Calculated properties

C10H3Br2Cl2IN2 [P1], under 1 GPa / HSE06+D3 / theoretical minimum vertical band gap 4.100 eV
K2AuAgTe2 (potassium gold silver telluride) [C2/m] / PBEsol+D3(BJ) / theoretical minimum vertical band gap 1.008 eV
MgTiN2 [R-3m] / DFT (LDA) / theoretical minimum vertical band gap 1.384 eV
BaSrRhH5 (barium strontium rhodium hydride) [Imm2], -2.4% [100] uniaxial strain / DFT-r2SCAN / theoretical minimum vertical band gap 0.811 eV
SiSn [P63mc] / GW (G0W0@PBE) / theoretical minimum vertical band gap 0.556 eV
Ga2AlN3 (gallium aluminum nitride) [P3m1], +2% isotropic strain within the (0001) plane / PBE0 / theoretical minimum vertical band gap 4.322 eV; vs measured: Ga2AlN3 (alloy, P63mc): band gap = 4.09 eV (film, photoluminescence peak)
Pb2SnHf3O9 (lead tin hafnium oxide) [Cmmm], in the unit cell of Pb2SnTi3O9 / DFT-PBEsol / theoretical minimum vertical band gap 1.965 eV
GaAlPAs [Pmm2], under 6 GPa / GW (G0W0@r2SCAN) / theoretical minimum vertical band gap 2.147 eV
Ba4SbTe2Br [I4/mmm] / DFT (LDA) / theoretical minimum vertical band gap 0.609 eV
Sn2Pb2GeSTe4 [Imm2], -0.5% isotropic strain within the (001) plane / DFT-r2SCAN / theoretical minimum vertical band gap 0.838 eV
strontium peroxide [Pnma] / DD-r2SCANH / theoretical minimum vertical band gap 6.749 eV
Ga7P6Sb [R3m] / DFT-HSE06 / theoretical minimum vertical band gap 0.637 eV